DFT results

(10$\bar{1}$0) trigonal Co$_{4}$WTa surface (#164), 4.0 Å film by PBEsol+SOC => DOS near E$_{F}$ (about ±0.2 eV) 1.282 states/eV per atom, largest local magnetic moment (spin contribution) 0.910 μB, highest atom-resolved orbital moment m$_{L}$ in absolute value 0.050 μB
cubic VLiRb$_{2}$F$_{6}$ (#225), Ni at the vanadium position, 1 in 4 by r2SCAN (remark: doubtful: two programs disagree under PBEsol) => cell spin magnetic moment 7 μB, largest local magnetic moment (spin contribution) 1.756 μB
(10$\bar{1}$1) rhombohedral Mo$_{6}$V surface (#166), 3.7 Å film by r2SCAN => work function Φ 4.02 eV
(001) monoclinic V$_{2}$MgO$_{6}$ surface (#15), 5.4 Å film by r2SCAN+rVV10 => calculated minimum direct energy gap 3.081 eV
(11$\bar{2}$0) rhombohedral WB$_{2}$ surface (#166), 9.0 Å film by PET-OMat-S (machine-learned potential) => surface energy σ 2.97 J/m²
Ba2GaAl (R3m), neutral Ga-on-Al antisite, 28-atom cell, from the pure elements by r2SCAN => defect formation enthalpy ΔH$_{f}$ -0.38 eV
tetragonal ZnCu$_{2}$Sr$_{2}$O$_{2}$S$_{2}$ (#139), Cl at the S position, 25% Cl by r2SCAN => lattice parameter a 3.992 angstrom, c lattice constant 18.63 angstrom, average distance from the impurity site to the 4 nearest atoms 2.904 angstrom, per-atom volume change ΔV/V$_{0}$ 4.933 %
trigonal Zn$_{2}$AgAu$_{2}$Ca (#164), Ga at the Zn position, 1 in 12 by r2SCAN+D3(BJ)-ATM => substitution energy E$_{sub}$ -0.23 eV
(110) tetragonal Cu$_{2}$Au surface (#139), 4.3 Å film by N12 (remark: doubtful: it includes the strain energy of another functional's geometry) => surface energy σ 1.15 J/m²
monoclinic Y$_{6}$SiTe$_{3}$S$_{2}$ (#12), neutral vacant Y site (site 2 of 2), 36-atom cell by PBEsol => DOS near E$_{F}$ (about ±0.4 eV) 0.355 states/eV per atom
ilmenite-type ZnSnO3 (R-3) by MGGAC => calculated widest gap in the density of states around E$_{F}$ 2.613 eV, calculated gap between the highest occupied and lowest unoccupied levels 2.613 eV [observed: band gap 3.7 eV (powder, optical absorption)]
Ca2PdAu, (010) film, about 9 Å thick (on the ordered crystal's own axes), with Cu for the outermost Au by HSE06 => calculated band gap 0.00 eV
Sn5O6 (P21/c), N substituting for O (site 3 of 3), 4.17% N by rVV10 => cell spin magnetic moment 0.991 μB, largest local magnetic moment (spin contribution) 0.260 μB
CuCo2Te4 (I41/amd), Sb substituting for Te, 1 in 16 by r2SCAN+SOC => DOS near E$_{F}$ (about ±0.4 eV) 0.350 states/eV per atom
monoclinic PtSnZrSeS$_{5}$ (#8) by r2SCAN+rVV10 => m$_{h}$* (harmonic average over directions) 1.231 m_0, energy relative to the composition-weighted average of ZrSnPtS$_{6}$ and ZrSnPtSe$_{6}$ in their Cm forms -0.142 meV per atom
Y2NiIn (P4/mmm), (110) surface, 4.8 Å film by r2SCAN => surface energy σ 0.92 J/m²
hexagonal Ca$_{3}$BPO$_{3}$ (#194) by DSH => calculated widest gap in the density of states around E$_{F}$ 3.854 eV, calculated gap between the highest occupied and lowest unoccupied levels 3.854 eV
triclinic Sn$_{2}$Cu$_{2}$Sr (#2) by r2SCAN => DOS near E$_{F}$ (about ±0.4 eV) 0.363 states/eV per atom
NbW2MoCo8 (P3m1), neutral Mo-on-W antisite (next to 12 Co, 1 Mo and 3 W), 36-atom cell, from the pure elements by PBEsol => defect formation enthalpy ΔH$_{f}$ 0.05 eV
B2 YIn (Pm-3m), Zr substituting for Y, 1 in 16 by r2SCAN => DOS near E$_{F}$ (about ±0.4 eV) 0.579 states/eV per atom
tetragonal ordered KNaSe$_{0.5}$Te$_{0.5}$ (#99), Ag at the Na position, 1 in 8 by HSE06 => substitution energy E$_{sub}$ 1.19 eV
(0001) rhombohedral Ga$_{8}$Ni$_{6}$Mg surface (#148), 9.6 Å film by r2SCAN+rVV10 => DOS near E$_{F}$ (about ±0.2 eV) 0.288 states/eV per atom
orthorhombic ZnCaO$_{2}$ (#62) by PBEsol => incompressibility 113 GPa
(11$\bar{2}$0) rhombohedral GaPt$_{3}$Sc$_{4}$ surface (#166), 6.9 Å film by HSE06 (remark: doubtful: it includes the strain energy of another functional's geometry) => surface energy σ 1.24 J/m²
monoclinic In$_{2}$Ag$_{2}$MgBa (#12), Sr at the Ba position, 1 in 4 by LDA (remark: doubtful: it includes the strain energy of another functional's geometry) => substitution energy E$_{sub}$ 0.07 eV
trigonal RhBa$_{2}$ (#164), neutral vacant Ba site (site 1 of 3), 36-atom cell by WC => DOS near E$_{F}$ (about ±0.4 eV) 0.587 states/eV per atom
monoclinic VAgF$_{6}$ (#12) by r2SCAN (remark: doubtful: it includes the strain energy of another functional's geometry) => formation enthalpy -2.55 eV atom⁻¹
rhombohedral LuLiTe$_{2}$ (#166) by HISS+SOC => calculated band gap 1.61 eV
tetragonal Al$_{5}$GaP$_{6}$ (#115), Ge at the Al position (site 3 of 3), 1 in 20 by HSE06 => calculated widest gap in the density of states around E$_{F}$ 1.880 eV, calculated gap between the highest occupied and lowest unoccupied levels 0.000 eV
(11$\bar{2}$0) rhombohedral ordered Mg$_{0.4}$Cd$_{0.6}$S$_{0.2}$Se$_{0.8}$ surface (#160), 6.3 Å film by TASK => E$_{vac}$ − E$_{CBM}$ 2.72 eV
orthorhombic Sn$_{3}$Ru$_{2}$Fe (#74) by PBEsol => calculated band gap 0.00 eV
tetragonal Al$_{2}$Ru (#139), Ag at the Ru position, 1 in 16 by r2SCAN => substitution energy E$_{sub}$ 2.83 eV